Simulation summary

Calculations on tetragonal potassium tetrahydridoborate with HISS yield a calculated VBM–CBM gap of 8.05 eV.
With HISS, we obtain for the (001) surface of LaYGe₃ [Cmcm] (t_film = 8.0 Å) a calculated VBM–CBM gap of 0.00 eV.
With PBEsol, we obtain for the (001) surface of RhAsTe [P2₁3] (t_film = 15.4 Å) (remark: doubtful: the gap is so narrow that the bands may be crossed or inverted) a calculated VBM–CBM gap of 0.09 eV.
Calculations on MgCdHf₂Bi₂ [Cmcm] with WC yield a calculated VBM–CBM gap of 0.00 eV.
Calculations on Pd₃PtZn₂ [P4/mmm] with r2SCAN yield a calculated VBM–CBM gap of 0.00 eV.
Calculations on the (010) surface of K2CuNbSe4 [Fddd] (10.0 Å film) with HISS yield a calculated VBM–CBM gap of 2.11 eV.
With HSEsol, we obtain for the (100) surface of GaAl₂N₃ [C2/m] (t_film = 6.2 Å) a calculated VBM–CBM gap of 2.75 eV. As measured, GaAl2N3 (alloy, P63mc) has a band gap of 4.87 eV (film, optical transmittance and reflectance).
With r2SCAN, we obtain for the (112̄0) surface of Hf₄AuC₂P [P6̄m2] (t_film = 6.6 Å) a calculated VBM–CBM gap of 0.00 eV.
Calculations on Pb₃CdSeTe₃ [Cm] with HSE06 yield a calculated VBM–CBM gap of 1.00 eV.
With r2SCAN, we obtain for K₃Mg₂ZnAs₃O₁₂ [C2] a calculated VBM–CBM gap of 4.21 eV.
Calculations on the (001) surface of ullmannite-type IrSbSe [P213] (9.3 Å film) with HSE06 yield a calculated VBM–CBM gap of 0.68 eV.
Calculations on the (110) surface of MoRh₂Zn [P4/mmm] (t_film = 3.9 Å) with PBEsol+DMFT yield a calculated VBM–CBM gap of 0.00 eV.